First-principles data

At the SevenNet-l3i5 (machine-learned potential) level, ScAgAlSn (space group Pmmm) shows a lowest optical phonon at the zone centre (negative if imaginary) of 45.49 cm⁻¹.
According to DFT (PBEsol), AlLaSe3 (space group R-3c, no. 167) has a volume of 23 Å³ per atom.
According to PET-OMAD-S (machine-learned potential), ordered InAs0.125P0.375Sb0.5 (space group C2, no. 5) has a shear modulus (Hill average) of 23.19 GPa, a Young's modulus (Hill average) of 60.26 GPa, a Poisson's ratio (Hill average) of 0.299, a Vickers hardness (empirical estimate) of 3.502 GPa, a longitudinal speed of sound in a polycrystal of 3.853 km/s and a transverse speed of sound in a polycrystal of 2.062 km/s.
At the DFT (PBEsol) level, BaCrS2O8 (space group R-3) shows a formation energy of -1.9 eV per atom.
According to DFT (PBEsol), Ag3InSnBi (space group R3) (+4.5% shear strain between [0001] and [1-100]) (remark: doubtful: the cells may differ in a second way, such as a distortion that only some of them made, so their differences needn't come from the stated change) has an energy relative to the unstrained cell of -0.015 meV/atom and a shear stress of 0.169 GPa.
At the AM05 level, CaCoF5 (space group C2/m) shows a largest spin moment on one atom of 3.018 μB.
According to DFT (PBEsol), Ni2LaS4 (space group I4_1/a, no. 88) has a magnetic moment of 0.1 μB per atom.
According to DFT-LDA, BaPbZr2O6 (space group Amm2) (remark: doubtful: it includes the strain energy of another functional's geometry) has a formation energy of -3.2 eV per atom.
At the DFT (PBEsol) level, ScCsS2 (space group P6_3/mmc, no. 194) shows a volume of 25 Å³ per atom.
According to SevenNet-l3i5 (machine-learned potential), SnGe4Te5 (space group C2/m) has a volume of 28 Å³ per atom.
According to MS0, IrMo (space group R-3m, no. 166) has a volume of 15 Å³ per atom. In the lab, IrMo (Pmma) shows a volume of 14.64 Å³/atom (diffraction).
At the rVV10 level, C10H12N2O8S2 (space group P-1, no. 2) (+2% (001) biaxial strain) shows an energy relative to the unstrained cell of 0.420 meV/atom and a mean in-plane stress, positive in tension of 0.316 GPa.
At the BEEF-vdW level, Co3Si (space group P63/mmc) shows a volume of 11 Å³ per atom.
At the DFT (PBEsol) level, Ti5Te4 (space group I4/m) shows a density of states within about 0.2 eV of the Fermi level of 1.176 states/eV per atom.
At the TPSS level, Ag2SrSiS3Se (space group P1, no. 1) shows an electron effective mass of 0.25 electron masses.
At the MACE-MPA-0 (machine-learned potential) level, DyPtSb (space group I-4m2) shows a volume of 24 Å³ per atom.
At the DFT-LDA level, Ru (space group Fm-3m) (-0.5% biaxial strain in the (111) plane) shows a density of states within about 0.2 eV of the Fermi level of 1.014 states/eV per atom, a mean Fermi velocity of 7.164 10⁵ m/s, an energy relative to the unstrained cell of 1.736 meV/atom and a mean in-plane stress, positive in tension of -4.035 GPa.
According to r2SCAN meta-GGA, ordered LiBTe0.25S0.25Se1.5 (space group P1, no. 1) has a calculated smallest direct gap of 2.303 eV.
According to r2SCAN meta-GGA, AgLuSe2 (space group P-42_1m, no. 113) (remark: without LO-TO splitting) has a highest zone-center phonon of 198 cm⁻¹.
According to SevenNet-0 (machine-learned potential), Fe4LaCaSi4 (space group P4/mmm, no. 123) has an elastic constant C44 of 44.94 GPa, a Poisson's ratio (Hill average) of 0.317, a longitudinal speed of sound in a polycrystal of 5.654 km/s, a transverse speed of sound in a polycrystal of 2.928 km/s and an elastic Debye temperature of 388.5 K.
According to DFT (PBEsol), Rh4Pt (space group I4/m, no. 87) has a bulk modulus of 295 GPa.
According to SevenNet-0 (machine-learned potential), AuLiTi (space group I4mm, no. 107) (remark: not the ground state) has a shear modulus (Hill average) of 11.94 GPa, a Young's modulus (Hill average) of 34.07 GPa, an elastic constant C11 of 102.2 GPa, an elastic constant C12 of 101.5 GPa, an elastic constant C13 of 68.16 GPa and an elastic constant C33 of 72.25 GPa.
At the r2SCAN+D3(BJ) level, C4H12Br4FeP (space group F-43m, no. 216) shows a hole mass (harmonic mean over directions) of 1.198 m_e and a largest spin moment on one atom of 3.860 μB.
At the DFT (PBEsol) level, MnFe (space group Pm-3m, no. 221) shows a magnetic moment of 1.5 μB per atom.
According to r2SCAN meta-GGA, Cd3Mg3Se2Te4 (space group Cm) has a hole mass (harmonic mean over directions) of 0.414 m_e.
At the DFT (PBEsol) level, Zr8CoNiGa2 (space group P422) shows a formation energy of -0.4 eV per atom.
At the r2SCAN meta-GGA level, Cd6MgSe5Te2 (space group R3m, no. 160) shows a volume of 30 Å³ per atom.
At the rMS-RPBEl level, Cd4AgCu3Hf4Mg4 (space group P-43m, no. 215) (remark: doubtful) shows a density of states within about 0.4 eV of the Fermi level of 0.382 states/eV per atom.
According to HSE06 hybrid DFT, Zr3Rh2Pt (space group P4/mmm) (remark: doubtful) has a density of states within about 0.2 eV of the Fermi level of 0.701 states/eV per atom.
At the PET-OMat-S (machine-learned potential) level, Ta6Ni7 (space group R-3m) shows a bulk modulus of 205 GPa.
According to r2SCAN+D3(BJ), C18H12N6NiS4 (space group P-1) (remark: without LO-TO splitting) has a highest zone-center phonon of 3412 cm⁻¹.
According to MVS, Cr4PdAlS8 (space group F-43m) (spins up-up-down-down) has a largest spin moment on one atom of 2.967 μB.